Computed values

Ba4Cu4TeSSe4 [P-1] | r²SCAN | calculated smallest direct gap: 1.230 eV
Li2TeS4 [I-42m] | DD-RSH-CAM | calculated smallest direct gap: 3.540 eV
CuSn2As3 [Cc], shear strain of +4.5% between the [100] and [010] directions | HSEsol (remark: doubtful: the k-points may have missed a band edge, or a crossing of bands) | calculated smallest direct gap: 0.188 eV
In3Al2Sb2As3 [Imm2], (010) plane strained biaxially by +1% | HSE06 | calculated smallest direct gap: 0.640 eV
15R-SiC [R3m], shear strain of +2.25% between the [11-20] and [1-100] directions | HSE06 | calculated smallest direct gap: 4.245 eV; vs observed: unstrained SiC (cubic, F-43m): smallest direct gap 6.0 eV (300 K)
SnSe2 [R-3m], on the lattice of ZrSe2 | HSE06+D3 | calculated smallest direct gap: 1.458 eV | shear modulus (Hill average): 15.07 GPa | Young's modulus (Hill average): 38.20 GPa | elastic constant C11: 114.2 GPa | elastic constant C12: 29.01 GPa | elastic constant C13: 7.43 GPa; vs observed: unstrained SnSe2 (P-3m1): smallest direct gap 1.62 eV (optical measurement)
KScS2 [P63/mmc] | DD-PBE0 | calculated smallest direct gap: 4.024 eV
CClN [I4mm], at p = 4 GPa | HISS | calculated smallest direct gap: 6.604 eV
C10H18Br2N4S2Sn [P-1] | HSE06+D3(BJ) | calculated smallest direct gap: 4.548 eV | hole mass (harmonic mean over directions): 3.252 m_e
CH3Cl3Sn [Pnma], at p = 4 GPa | DSH | calculated smallest direct gap: 6.368 eV
C18H16N2O4 [P-1], at p = 4.5 GPa | HISS | calculated smallest direct gap: 3.575 eV | hole mass (harmonic mean over directions): 2.237 m_e
KScIn2Br6 [R3] | GW (G0W0@PBEsol) | calculated smallest direct gap: 4.439 eV